{"formula": "VTaCO", "sg": "P-6m2", "case": "constrained to the VTaCN lattice", "xc": "r2SCAN meta-GGA", "density of states within about 0.2 eV of the Fermi energy [states/eV per atom]": 0.506, "⟨v_F⟩ [10⁵ m/s]": 3.932, "near-E_F spin polarization [%]": 11.60, "largest single-site spin moment (m_max) [Bohr magnetons]": 0.802}
{"formula": "Zr3TiC4", "sg": "Pm-3m", "xc": "DFT (PBEsol)", "calculated density [g/cm^3]": 6.331, "avg. NN distance r_NN [Å]": 2.297, "unit-cell edge length a [Å]": 4.594, "mean Zr–neighbor distance (6 nearest neighbors) [Å]": 2.297, "mean Ti–neighbor distance (6 nearest neighbors) [Å]": 2.297}
{"formula": "InGa3P4", "sg": "P-4m2", "xc": "DFT (PBEsol)", "remark": "without LO-TO splitting", "highest optical phonon frequency at Γ [cm^-1]": 368}
{"formula": "InGaN2", "sg": "P-4m2", "xc": "DFT (PBEsol)", "second-order elastic constant C33 [GPa]": 220.3, "second-order elastic constant C44 [GPa]": 104.4, "isotropic Poisson ratio (VRH)": 0.301, "H_V (empirical estimate) [GPa]": 11.07, "longitudinal wave speed c_L in a polycrystal [km s⁻¹]": 6.220, "speed of sound (shear waves, polycrystal) [km s⁻¹]": 3.321}
{"formula": "Nb2Si2CN", "sg": "P4mm", "xc": "RPBE", "density of states within about 0.2 eV of the Fermi energy [states/eV per atom]": 0.341}
{"formula": "Ga4Sb3P", "sg": "P-43m", "xc": "DFT-LDA", "atomic volume [Å^3/atom]": 25.6}
{"formula": "CdTe (cadmium telluride)", "case": "+3.6% isotropic strain within the (001) plane", "measured": "unstrained CdTe (F-43m): electron mass 0.11 m_e (298 K)", "xc": "DFT (PBE)", "conduction-band effective mass [m_e]": 0.04}
{"formula": "rutile MgF2", "sg": "P42/mnm", "measured": "band gap 12.2 eV", "xc": "GW (G₀W₀@PBE)", "calculated min. direct gap [eV]": 11.41}
{"formula": "NiAs-type IrSn", "case": "-1.6% isotropic strain within the (0001) plane", "measured": "unstrained IrSn (P63/mmc): volume 19.05 Å³/atom (diffraction)", "xc": "DFT (PBEsol)", "atomic volume [Å^3/atom]": 18.8}
{"formula": "alpha-Zr", "sg": "P63/mmc", "case": "at 4 GPa", "xc": "DFT (PBEsol)", "in-plane ρ_0 × λ (⊥ c) [10⁻¹⁶ Ω m²]": 13.65, "ρ_0 × λ (∥ c) [10⁻¹⁶ Ω m²]": 8.863}
{"formula": "Ti", "sg": "Fm-3m", "case": "-0.8% biaxial strain in the (111) plane", "xc": "MEAM (force field)", "strain energy [meV/atom]": 1.539, "average in-plane stress (σ_xx + σ_yy)/2 (tensile > 0) [GPa]": -1.774}
{"formula": "ZnO (zinc oxide)", "sg": "F-43m", "case": "+3% isotropic strain within the (111) plane", "xc": "PBE+D3", "strain energy [meV/atom]": 15.32, "average in-plane stress (σ_xx + σ_yy)/2 (tensile > 0) [GPa]": 6.578}